When Nb3TiS8 in C2/m is calculated with DFT-PBE, the formation energy is -1.0 eV atom⁻¹.
When the tungsten molybdenum vanadium sulfide WMo2VS8 in Imm2 (-3.6% biaxial strain parallel to (010), zero out-of-plane strain) is calculated with r2SCAN+D3(BJ), the electronic density of states near the Fermi level (within about 0.4 eV) is 0.236 states/eV per atom, the E_strained − E_unstrained is 44.58 meV atom⁻¹ and the average of the two in-plane principal stresses (tension taken as positive) is -12.02 GPa.
We ran rev-vdW-DF2 on r-BN in R3m and found that its elastic constant C33 is 36.26 GPa and its elastic constant C44 is 6.04 GPa.
When TiTaRu2 intermetallic in P4/mmm (uniaxially strained by -1% along [001]) is calculated with PET-OMat-S (machine-learned potential), the E_strained − E_unstrained is 0.687 meV atom⁻¹ and the axial stress under uniaxial loading (tensile positive) is -1.348 GPa.
We ran HSE06@PBE on a sheet of zirconium sulfide ZrS2 and found that its theoretical smallest direct gap is 2.312 eV.
We ran DFT-PBEsol on the tantalum tungsten molybdenum carbide TaW2Mo2C5 in P-6m2 (ordering with P-6m2 symmetry, 7% of pairs unlike) and found that its formation energy is -0.2 eV atom⁻¹.
We ran SCAN on ReWS2Se2 in P-6m2 and found that its net magnetic moment μ is 0.1 μB per atom.
We ran DFT-PBEsol on ZnMgSiO4 in Imma (uniaxially strained by +2.4% along [001]) and found that its theoretical energy band gap is 3.0 eV.
We ran MACE-MPA-0 (machine-learned potential) on the indium gallium aluminum nitride In2GaAlN4 in Pm (+3% biaxial strain parallel to (010), zero out-of-plane strain) and found that its E_strained − E_unstrained is 23.34 meV atom⁻¹ and its average of the two in-plane principal stresses (tension taken as positive) is 8.857 GPa.
We ran DFT-PBEsol on TaMo intermetallic in Pm-3m and found that its formation energy is -0.2 eV atom⁻¹.
We ran DFT (LDA) on the potassium lithium niobium oxide KLiNb2O6 in R32 (remark: doubtful: it includes the strain energy of another functional's geometry) and found that its formation energy is -2.9 eV atom⁻¹.
When Sn3C2Ge in P63mc is calculated with DFT-PBEsol, the average volume per atom is 20 Å3/atom.
When Ag5CuGaSn intermetallic in Pmm2 (at 5 GPa) is calculated with DFT-PBE, the average volume per atom is 17 Å3/atom.
We ran DFT-PBEsol on NiCuAl2 intermetallic in P4/mmm (under uniaxial strain of +3% in the [001] direction, other dimensions fixed) (remark: without LO-TO splitting) and found that its ω_max(Γ) is 328 1/cm.
We ran DFT-PBEsol on tetragonal TiPbO3 (uniaxially strained by -0.8% along [110]) and found that its cell length a is 3.855 Å, its cell parameter along the c axis is 4.260 Å, its density is 7.948 g/cm3, its mean nearest-neighbor separation is 1.993 Å, its shortest Ti–neighbor distance in the first coordination shell is 1.770 Å and its maximum first-shell Ti–neighbour separation r_max is 1.964 Å. When unstrained TiPbO3 (P4mm) is measured, the density is 7.9 g/cm³ (single crystal). When unstrained TiPbO3 (tetragonal, P4mm) is measured, a = 3.905, c = 4.152 Å (298 K).
We ran DFT-PBEsol on cubic HfO2 in Fm-3m and found that its Hill shear modulus is 116.2 GPa, its Young's modulus (Voigt–Reuss–Hill average) is 304.0 GPa, its elastic constant C11 is 576.2 GPa, its elastic constant C12 is 108.7 GPa and its elastic constant C44 is 69.76 GPa. Experiment gives HfO2 (P21/c) a shear modulus of 109.2 GPa (powder, sonic resonance at room temperature). Experiment gives HfO2 (phase not stated) a Young's modulus of 220 GPa.
We ran DFT-r2SCAN on Li5TaO5 in C2/m (remark: doubtful) and found that its me* is 0.95 m0.
We ran DFT-PBE on R-Nb2O5 ((001) plane strained biaxially by -2%) (remark: doubtful: the pseudopotential, basis or grid may have caused an error) and found that its average volume per atom is 14 Å3/atom. In experiments on unstrained Nb2O5 (C2/m), the volume is 14.64 Å³/atom (diffraction).
We ran MACE-MPA-0 (machine-learned potential) on the tantalum tungsten nitride TaW2N3 in R32 (+3% biaxial strain parallel to (0001), zero out-of-plane strain) and found that its E_strained − E_unstrained is 47.51 meV atom⁻¹ and its average of the two in-plane principal stresses (tension taken as positive) is 21.06 GPa.
We ran DFT (LDA) on the vanadium manganese boride VMnB4 in Pmmm and found that its net magnetic moment μ is 0.2 μB per atom.
We ran LAK on the niobium zirconium oxide NbZr2O6 in P-3m1 ((0001) plane strained biaxially by +3.6%) (remark: doubtful: the average over energy may be far from the value at the Fermi level itself, and can even change the other way) and found that its electronic density of states near the Fermi level (within about 0.2 eV) is 0.666 states/eV per atom.
When C5Si in P3m1 ((0001) plane strained biaxially by +0.75%) is calculated with Tersoff (force field) (remark: doubtful: it relaxed to a cell whose proportions differ from the given one's by over 8%), the average volume per atom is 8 Å3/atom.
When GdCuGa2 intermetallic in Cmmm is calculated with DFT-PBE, the net magnetic moment μ is 1.8 μB per atom.
When the lanthanum yttrium niobium oxide LaYNb2O8 in P2 ((100) plane strained biaxially by +1.5%) is calculated with DFT-PBEsol, the harmonic mean of the directional hole effective masses is 1.914 m0, the E_strained − E_unstrained is 4.004 meV atom⁻¹ and the average of the two in-plane principal stresses (tension taken as positive) is 3.547 GPa.